Computed values

DFT-PBEsol run on Cd4ZnSe5 in I-4 (remark: doubtful) finished: static dielectric constant = 12.0
SCAN+rVV10 run on CuCo3 in P6_3/mmc finished: cell volume per atom = 10.7 Å³ per atom
DFT-r2SCAN run on Ti5CoSi2 in P-4m2 finished: cell volume per atom = 14.3 Å³ per atom
DFT-r2SCAN run on Au3ScO6 in P-1 (remark: doubtful: two programs disagree under PBEsol) finished: ΔHf = -1.12 eV atom⁻¹
LDA (VWN) run on In3AlP4 in R-3m, +3% uniaxial strain along [0001] finished: computed band gap = 0.00 eV [observed: In3AlP4 (alloy, P63mc): band gap 2.05 eV (nanostructure, 300 K, cathodoluminescence)]
DFT (LDA) run on Cu2B2S3Se in Pc, +3% uniaxial strain along [100] finished: computed band gap = 1.75 eV
HISS run on Ti2TaNbCu2Al10 in I4/mmm finished: DOS near EF (about ±0.4 eV) = 0.425 states/eV per atom
DFT-PBEsol run on Zr4N2O5 in I4cm finished: lowest zone-center optical phonon frequency (negative if imaginary) = 130.8 cm-1, average high-frequency dielectric constant = 6.581, n_avg (long-wavelength limit, mean over directions) = 2.565, birefringence Δn (ne − no) = -0.002
DFT-HSE06 run on ZrYN2 in P4/mmm finished: DOS near EF (about ±0.2 eV) = 0.174 states/eV per atom, mean Fermi speed = 10.93 10⁵ m/s
DFT-PBEsol run on PNbO4 in C2/c finished: cell volume per atom = 13.3 Å³ per atom
M11-L run on Nb6MoRu in I4/mmm, +1.2% shear strain between [110] and [001] finished: computed band gap = 0.00 eV
MACE-MPA-0 (machine-learned potential) run on Ge8S5SeTe2 in P2/m finished: lowest zone-center optical phonon frequency (negative if imaginary) = -105.9 cm-1